First-principles data

[HSE06 hybrid DFT] Ba1 Ca2 F1 In1 O4 [I4/mcm]: volume = 14.8 Å³/atom
[DFT (PBEsol)] Co2 Ge3 Zr1 [I4/mmm], biaxial ε_∥ = -2%, (001) plane: volume = 14.6 Å³/atom
[DFT (PBEsol)] GaSiO3 [P-31m], +1.5% shear strain between [1-100] and [0001]: effective mass of electrons = 0.39 m0
[SevenNet-0 (machine-learned potential)] Ca4 O10 V3 [I4/mmm]: modulus of rigidity (Hill average) = 58.26 GPa, VRH Young's modulus = 153.2 GPa, elastic modulus C11 = 197.9 GPa, elastic modulus C12 = 77.21 GPa, elastic modulus C13 = 114.1 GPa, elastic modulus C33 = 265.4 GPa
[MACE-MPA-0 (machine-learned potential)] Os1 P4 [C2221] (remark: without LO-TO splitting): ω_max(Γ) = 480 cm-1
[WC] C3 N4 Zr7 [R-3m], uniaxial [11-20] strain of -1.5%: density of states within about 0.4 eV of the Fermi energy = 0.271 states/eV per atom
[r2SCAN meta-GGA] MnP-type PdGe, biaxial ε_∥ = -2.4%, (001) plane: density of states within about 0.2 eV of the Fermi energy = 0.267 states/eV per atom, strain-induced change in total energy = 11.83 meV per atom, average in-plane normal stress (+ tensile, − compressive) = -4.806 GPa
[r2SCAN meta-GGA] Al1 La2 Mn1 Se6 [Fm-3m]: E_f = -1.31 eV atom⁻¹
[PBEsol+DMFT] Co1 La1 Sb1 [I41md]: largest lasting magnetic moment of any d shell in the paramagnetic regime = 0.571 Bohr magnetons, largest instantaneous d-shell magnetic moment = 1.498 Bohr magnetons, m*/m_band = 1.728
[PET-OMat-S (machine-learned potential)] β-BiNbO4, biaxial ε_∥ = +0.5%, (010) plane: volume = 14.3 Å³/atom [experimental value: unstrained BiNbO4 (P-1): volume = 13.55 Å³/atom (diffraction)]
[DFT (PBEsol)] Co2Ni2GeSi [P4/mmm], on the lattice of Ni2Pd2GeSi: mean nearest-neighbour distance = 2.369 angstrom, average nearest-neighbor distance at the 10-coordinate Co site = 2.604 angstrom
[DFT-LDA] C8H6N2S6 [P21/c], at 0.5 GPa: effective mass of electrons = 0.76 m0